DFT results

Measurements on unstrained MnTe (NiAs type, P63/mmc) find a band gap of 1.3 eV. Within DFT-HSE06, MnTe (Fm-3m) (+1% biaxial strain in the (111) plane) (remark: not the ground state) is found to have a calculated band gap of 0.00 eV.
In the lab, BiCuSeO (ZrSiCuAs type, P4/nmm) at ambient pressure shows a band gap of 0.8 eV (approximate). Within DFT (LDA), BiCuSeO (P4/nmm) (at 16 GPa) is found to have a calculated band gap of 0.51 eV.
ZrMoCN (R3m) was studied in optB88-vdW, where its calculated band gap equals 0.00 eV.
Within DFT-PBEsol, Na2O (sodium monoxide) (Pn-3m) is found to have a calculated band gap of 0.64 eV.
When MnSe (NaCl type, Fm-3m) is measured, the band gap is 2.5 eV. MnSe (manganese monoselenide) (P6_3/mmc) was studied in HSEsol, where its calculated band gap equals 1.51 eV.
Within LAK, Li3BiS3 (R3c) (on the lattice of Li3BiSe3) is found to have a calculated band gap of 2.82 eV.
Within WC, NbW4 (C2/m) is found to have a calculated band gap of 0.00 eV.
Experimentally, unstrained CuAl0.5Ga0.5O2 (alloy, R-3m) has a band gap of 2.84 eV (optical absorption). Within DFT-PBE, Cu2GaAlO4 (P-3m1) (+1% biaxial strain in the (0001) plane) is found to have a calculated band gap of 1.17 eV.
When PbSe (halite, Fm-3m) is measured, the band gap is 0.26 eV (298 K). PbSe (lead monoselenide) (Cmcm) was studied in DFT-PBE, where its calculated band gap equals 0.75 eV.
PtCu2 (P-3m1) was studied in SCAN, where its calculated band gap equals 0.00 eV.
Within HSE03, Mg2CdZn3O6 (P3m1) (-1.2% biaxial strain in the (11-20) plane) is found to have a calculated band gap of 2.84 eV.
Within AM05, Mn2SiO4 (dimanganese silicate) (Fd-3m) (on the lattice of Co2SiO4) is found to have a calculated band gap of 0.00 eV.
Within PBEsol+D3(BJ), Ga4SeS3 (P3m1) is found to have a calculated band gap of 1.28 eV.
Within DFT-PBEsol, Zr3MoSi4 (Pm) (on the lattice of Ti3MoSi4) is found to have a calculated band gap of 0.00 eV.
Within DFT-r2SCAN, CoTiNi2Ge4 (Pm) is found to have a calculated band gap of 0.00 eV.
Within RPBE, CaCdZnO3 (P3m1) (-4.5% biaxial strain in the (0001) plane) is found to have a calculated band gap of 0.73 eV.